Simulation summary

Formula, Space group, System, lab value, Functional, E_f [eV per atom]
AgPt5Sc6, Immm, -, -, r2SCAN meta-GGA, -1.15
Sn3AuPd5, P63/mcm, -, -, r2SCAN meta-GGA, -0.44
Rh3Nd3Si, Cmcm, -, -, r2SCAN meta-GGA, -0.83
Rb2Te2, P-62m, -, -, r2SCAN meta-GGA, -1.02
RbSrCO3F, P-6m2, -, -, rev-vdW-DF2, -2.55
TaMg2N2, P-3m1, -, -, r²SCAN+rVV10, -0.96
Fe5Pt3, Cmmm, -, -, r2SCAN meta-GGA, -0.24
Ba2S3, P21/c, -, -, r2SCAN meta-GGA, -1.93
Ce4As3, I-43d, -, -, r2SCAN meta-GGA, -1.48
Nb8V, I4/mmm, -, -, r2SCAN meta-GGA, 0.01
La3AlC, Pm-3m, -, -, r²SCAN+rVV10, -0.28
2H-CuYO2, -, -, -, r²SCAN+U+rVV10, -2.66
ScNi2O4, I41/a, -, -, r2SCAN meta-GGA, -2.05
Sr2MgP2, Cmc21, -, -, HSEsol, -1.17
CdCu2Tb2, Cmmm, -, -, r2SCAN meta-GGA, -0.34
Hf2NiN2, P-3m1, -, -, r2SCAN meta-GGA, -1.04
ZnCa4Se5, R3m, -, -, r²SCAN+rVV10, -1.69
Ni2Ca5As, I4/mcm, -, -, r2SCAN meta-GGA, -0.43
α-GeSe, Pnma, -, "formation enthalpy = -50.3 kJ/mol (298.15 K, fluorine combustion calorimetry)", vdW-DF-cx, -0.24
Td-molybdenum(IV) telluride, -, nonmagnetic calculation, "MoTe2 (P21/m): formation enthalpy = -84 kJ/mol (powder, 298.15 K, quoted from O'Hare and Hope)", r2SCAN meta-GGA, -0.30
Ti3Si2, P4/mbm, -, -, r2SCAN meta-GGA, -0.79
Cd3Mg2TeS4, I-4m2, -, -, r2SCAN meta-GGA, -1.07
MgCoTiAs3O12, R3c, -, -, r²SCAN+U, -1.88
V3CAs, Cmcm, -, -, r2SCAN meta-GGA, -0.60
TiGeTe4, Cmc21, -, -, vdW-DF3-opt2, -0.38
SnBeAg2S4, I-4, -, -, r2SCAN meta-GGA, -0.55
Gd3EuS4, R-3m, -, -, r2SCAN meta-GGA, -2.32
InBi4Se7, P-3m1, -, -, r²SCAN+rVV10, -0.44
Zn4CdSe5, I-4, -, -, r2SCAN meta-GGA, -0.83
YNa2RbI6, C2, -, -, r²SCAN+rVV10, -1.55
Ti2Sc2O7, Fd-3m, -, -, r²SCAN+rVV10, -3.55
V2CuBaO7, Pnma, -, -, r²SCAN+U, -2.38